## Ba4H4At3Cl (I4mm)
hybrid DFT (HSE06) results
calculated band gap: 3.91 eV

## MnGaSn (I4mm)
TASK results
remark: not the ground state
density of states within about 0.2 eV of the Fermi level: 0.616 states/eV per atom
mean Fermi velocity: 6.736 10⁵ m/s
spin polarisation near the Fermi level: -41.58 %
largest spin moment on one atom: 3.503 μB

## CuPt4 (I4/m), biaxially strained by -0.8% in the (001) plane
DFT (PBEsol) results
remark: without LO-TO splitting
top optical phonon: 191 cm-1

## SrY2O4 (Cmcm)
DFT (PBEsol) results
bulk modulus: 127 GPa

## NbVWSi6 (Fmm2)
PET-MAD-S 1.6 (machine-learned potential) results
shear modulus (Hill average): 150.9 GPa
Young's modulus (Hill average): 352.0 GPa
Poisson's ratio (Hill average): 0.166
longitudinal speed of sound in a polycrystal: 7.439 km/s
transverse speed of sound in a polycrystal: 4.707 km/s
elastic Debye temperature: 648.4 K

## Cs2ZnH4 (I4/mmm)
DSH results
calculated smallest direct gap: 3.817 eV

## CuAlBr4 (I-4), on the lattice of CuAlCl4
hybrid DFT (HSE06) results
calculated band gap: 4.22 eV
measured: unstrained CuAlBr4 (P-42c): optical gap 4.39 eV (powder, diffuse reflectance onset)

## Al4PAs2Sb (R3m)
DFT-LDA results
hole mass (harmonic mean over directions): 0.255 m_e

## LaRh2Zn3 (P6/mmm)
DFT (PBEsol) results
volume: 17.0 Å³/atom

## RuCu2Ag (F-43m)
hybrid DFT (HSE06) results
net moment: 0.54 μB/atom

## In3Ga2AlSb6 (P3m1)
HSE12s results
calculated smallest direct gap: 0.247 eV

## MgHfSe3 (R-3)
N12-SX results
calculated smallest direct gap: 2.611 eV

## NaCl-type yttrium monosulfide
PET-OMAD-S (machine-learned potential) results
shear modulus (Hill average): 40.73 GPa
Young's modulus (Hill average): 107.1 GPa
elastic constant C11: 244.8 GPa
elastic constant C12: 21.95 GPa
elastic constant C44: 17.50 GPa
highest zone-centre vibration of the computed cell: 301.4 cm⁻¹
measured: shear modulus 48.9 GPa (from the elastic constants, on a single crystal), Young's modulus 125.5 GPa (single crystal, isotropic average of ultrasonic single-crystal elastic constants), C11 250 GPa, C12 20 GPa, C44 30 GPa

## Mg3Y2Mn (P4/mmm)
DFT (PBEsol) results
transverse speed of sound in a polycrystal: 2.481 km/s
elastic Debye temperature: 288.3 K

## Sr2Ca3Bi2O2 (P-4m2)
mBEEF results
volume: 26.7 Å³/atom

## InAl3P2SbAs (Amm2), P = 3 GPa
DFT (r2SCAN) results
longest distance from In to its first shell of neighbours: 2.667 Å
change in volume: -3.872 %